Calculated properties

HSE06 predicts that Ni2ZrHfGe2 (space group Pmn21) has a calculated energy band gap of 0.00 eV.
HSE12s gives the (010) surface of Ca2PtAu (space group Amm2) (5.8 Å film) a calculated energy band gap of 0.00 eV.
PBEsol predicts that the (010) surface of Cd3S2Te (space group Fdd2) (6.4 Å film) has a calculated energy band gap of 1.73 eV.
HSE06 gives the (11-20) surface plane of Al2Mo4WTa (space group R-3m) (6.6 Å thick film) a calculated energy band gap of 0.00 eV.
HSE06 predicts that the (11-20) surface plane of CsIF6 (space group R-3) (8.1 Å thick film) has a calculated energy band gap of 5.88 eV.
HSE06 predicts that the (110) surface of LaSc2Ni (space group P4/mmm) (9.2 Å film) has a calculated energy band gap of 0.00 eV.
r2SCAN+rVV10 predicts that the (001) surface plane of AlCu5Ni6 (space group Immm) (16.0 Å thick film) has a calculated energy band gap of 0.00 eV.
mBEEF gives the (010) surface of La5Sn2Ge (space group Pbam) (19.0 Å film) a calculated energy band gap of 0.00 eV.
r2SCAN predicts that the (0001) surface of hexagonal K3Bi (space group P63/mmc) (16.3 Å film) has a calculated energy band gap of 0.54 eV.
PBEsol predicts that the (001) surface plane of Sn2CuSr (space group Cmcm) (6.8 Å thick film) has a calculated energy band gap of 0.00 eV.
HSE06 predicts that the (11-20) surface of dhcp FeH (space group P63/mmc) (5.2 Å film) has a calculated energy band gap of 0.00 eV.
HISS gives the (0001) surface of La2Pd6P (space group R-3m) (22.6 Å film) a calculated energy band gap of 0.00 eV.
HISS predicts that the (100) surface plane of Al2CaSe4 (space group I422) (14.9 Å thick film) has a calculated energy band gap of 4.13 eV.
HSE06 gives the (100) surface plane of AlPtCa (space group P4/nmm) (4.2 Å thick film) a calculated energy band gap of 0.00 eV.
r2SCAN predicts that the (110) surface plane of GaAu (space group Pnma) (6.2 Å thick film) has a calculated energy band gap of 0.00 eV. Measurements on bulk GaAu (Pnma) find a band gap of 0 eV (a metal, no gap).
PBEsol predicts that Pd3Sr2 (space group Cmce) has a calculated energy band gap of 0.00 eV.
HISS gives In5Sr (space group Cmmm) a calculated energy band gap of 0.00 eV.
HSE06 predicts that the (010) surface plane of Ga4InAs5 (space group Cm) (6.1 Å thick film) has a calculated energy band gap of 0.87 eV. In the lab, Ga0.8In0.2As (alloy, F-43m) shows a band gap of 1.13 eV (film, 300 K, direct, epitaxial single crystal on (100) GaAs, n = 1e17 to 1e18 cm-3, electroreflectance).
PBE0-1/3 gives Pt2SeSO8 (space group Amm2) a calculated energy band gap of 3.21 eV.
PBEsol gives the (001) surface of Co3PdNi (space group Cmcm) (6.0 Å film) a calculated energy band gap of 0.00 eV.
WC predicts that TiZrMg2 (space group P4mm) has a calculated energy band gap of 0.00 eV.
RS-DDH gives YScGa6Al4N12 (space group C2) a calculated energy band gap of 3.66 eV.
rev-vdW-DF2 gives GaNi2Y (space group R-3m) a calculated energy band gap of 0.00 eV.
r2SCAN+rVV10 predicts that the (110) surface plane of Ni2LiSi (space group Fm-3m) (3.9 Å thick film) has a calculated energy band gap of 0.00 eV.